DFT results

LiMn₂O₉P₂ in Pnma by r2SCAN+U → compression modulus 91 GPa
(110) Nb₂BaNaO₆ surface in P4/mmm by r2SCAN → γ_surf 1.08 J m⁻²
(10-11) GaV₃C₂ surface in P6₃/mmc by r2SCAN → γ_surf 2.23 J m⁻²
strontium metaborate in Pbcn by r2SCAN → phonon thermal conductivity κph in the direction where it is highest, from the Boltzmann equation with r2SCAN at 300 K 9.36 W/(m K)
PbCl2-type calcium fluoride by HSE06 → theoretical bandgap 9.94 eV [experiment: CaF2 (Fm-3m): band gap = 12.1 eV (bulk)]
Bi3InTa4O16 in P2, (100) surface by r2SCAN (remark: may be polar) → γ_surf 1.50 J m⁻²
Zn₂MgTe₃ in Imm2 by r2SCAN → formation energy -0.72 eV per atom
Mg₃Te₂Se in Cmc2₁ by r2SCAN+rVV10 → magnetic moment per atom 0.00 μ_B/atom
Ba6IrO2 in C2/m by r2SCAN → volumetric mass density 5.21 g/cc, energy relative to the most stable decomposition products 81 meV atom⁻¹, E_coh 4.03 eV per atom, density of states at the Fermi level 0.57 per eV per atom
GaRhZr in P-62m by r2SCAN → formation energy -0.90 eV per atom
AlInTe₃ in Cc by DD-r2SCANH with spin-orbit coupling → DD-r2SCANH minimum direct gap minus fundamental gap 0.29 eV
Nb₂SrO₄ in Pbcm by HSE06 → theoretical minimum direct energy gap 2.26 eV
Ga₃SiCN₃ in Pm by r2SCAN (remark: without LO-TO splitting) → highest-frequency Γ mode without LO–TO splitting 796 cm-1
TbPr₃O₆ in R-3 by r2SCAN → compression modulus 133 GPa
Rh in Fm-3m by r2SCAN+rVV10 → formation energy 0.00 eV per atom
Ge₂Sb₂Se₅ in P-3m1 by r2SCAN+rVV10 → volumetric mass density 5.81 g/cc, energy relative to the most stable decomposition products 41 meV atom⁻¹, E_coh 3.25 eV per atom
Dy6Fe2In in Immm by Meep, on r2SCAN → wire-grid polarizer extinction ratio at 365 nm 24.7 dB, WGP transmittance at 365 nm 66 %
(011) Bi₂ZnK₄ surface in C222₁ by r2SCAN+rVV10 → γ_surf 0.33 J m⁻²
Pt₂LuB in P6₂22 by isotropic Eliashberg theory in r2SCAN → Tc (isotropic Migdal–Eliashberg) 0.0 K
CdBa₂Se₃ in Pnma by r2SCAN+rVV10 → formation energy -1.87 eV per atom
CdBi₄Se₇ in P-3m1 by r2SCAN+rVV10 → shear modulus 20 GPa, E-modulus 52 GPa
(112) CuHfSiAs surface in P4/nmm by PBEsol → γ_surf 1.49 J m⁻²
TmHgO in P4/nmm, (001) surface by r2SCAN → work function Φ 3.32 eV
Pt₄Cu₃CaO₁₂ in Im-3 by r2SCAN → volumetric mass density 9.46 g/cc, energy relative to the most stable decomposition products 38 meV atom⁻¹
ordered Mg₀.₇₅Zn₀.₂₅Se in P-43m by r2SCAN → phonon thermal conductivity κph in the direction where it is highest, from the Boltzmann equation with r2SCAN at 300 K 16.15 W/(m K)
chalcopyrite copper gallium sulfide by r2SCAN → lattice contribution to the thermal conductivity along a at 300 K (Boltzmann transport, r2SCAN functional) 10.65 W/(m K), BTE-calculated b-direction phonon thermal conductivity κph at 300 K in r2SCAN 10.65 W/(m K), lattice contribution to the c-axis thermal conductivity at 300 K from Boltzmann transport theory at the r2SCAN level 11.91 W/(m K), Λ50 at 300 K (phonon BTE, r2SCAN) 218.1 nm, lattice contribution to the thermal conductivity at 300 K (directional average, single isotope per element, r2SCAN + BTE) 11.14 W/(m K), fractional four-phonon contribution to the inverse lifetime of heat-carrying phonons at 300 K from Boltzmann transport theory at the r2SCAN level 13.7 % [experiment: thermal conductivity = 9.3 W/(m K) (295 K)]
Y4MnGa12 in Im-3m by r2SCAN → theoretical bandgap 0.00 eV
Be₃Co₂ in Cmcm by r2SCAN → magnetic moment per atom 0.00 μ_B/atom
Mg2VN3 in Cmc21 by Kwant, on bands from HSE06 with spin-orbit coupling (remark: or more, for an indirect gap, without phonons) → zero-bias specific tunnel resistance 5 log₁₀ of Ω cm²
PtRuGd₂ in P4/mmm by r2SCAN+rVV10 → formation energy -0.76 eV per atom
PdLi₂Ge in F-43m, wavelength: 633, thickness: 10 by r2SCAN → lowest principal plasma energy 7.45 eV, ωp,mid/ωp,max (principal values) 1, reflectance at 633 nm 91 %, −Re(ε)/Im(ε) at a wavelength of 633 nm 5.65, lightness L* 93, redness (a*) -6
ordered Zr₄.₅Ti₀.₅In in Pmmm by PBEsol → formation energy -0.15 eV per atom